Simulation summary

trigonal C2SiTa (P3m1)
functional: PBEsol
lattice constant a: 3.214 Å
lattice constant c: 10.88 Å
density: 7.950 g/cm³
mean distance to the nearest neighbour: 1.960 Å
shortest distance from C to its first shell of neighbours: 1.878 Å
longest distance from C to its first shell of neighbours: 2.150 Å

FeB-type TiSi (Pnma), +2% uniaxial strain along [001]
functional: PET-OMat-S (machine-learned potential)
remark: without LO-TO splitting
highest zone-center phonon: 437 cm-1

L10 NiZn (P4/mmm), +2% biaxial strain in the (001) plane
functional: PET-MAD-S 1.6 (machine-learned potential)
volume: 11.6 Å³/atom
measured: unstrained NiZn (P4/mmm): volume = 12.19 Å³/atom (diffraction)

trigonal AlGaIn2N4 (P3m1)
functional: MACE-MPA-0 (machine-learned potential)
volume: 13.5 Å³/atom

MgZn2Te3 (P3m1), -0.8% biaxial strain in the (11-20) plane
functional: PBEsol
computed smallest direct gap: 1.270 eV

cubic KLaO6Ti2 (Fm-3m)
functional: HSEsol
computed band gap: 3.12 eV

gallium(II) telluride (GaTe), 2D sheet
functional: r²SCAN+D3(BJ)
remark: doubtful
hole mass (harmonic mean over directions): 2.103 m_e

rhombohedral AlAsGaSb (R3m), uniaxial strain ε = -1% along [0001]
functional: PET-OMat-S (machine-learned potential)
remark: without LO-TO splitting
highest zone-center phonon: 314 cm-1

monoclinic CdS3Se3Zn5 (Cm)
functional: SevenNet-0 (machine-learned potential)
bulk modulus: 60 GPa

orthorhombic B2CoNi (Amm2), (001) in-plane biaxial strain of +1.5%
functional: PBEsol
remark: doubtful
strain normal to the (001) plane: -1.114 %

hexagonal C2NbTa (P-6m2), pressurized to 20 GPa
functional: PBEsol
volume: 12.1 Å³/atom

SnGe2C3 (Cc), Cc order
functional: PBEsol
volume: 13.1 Å³/atom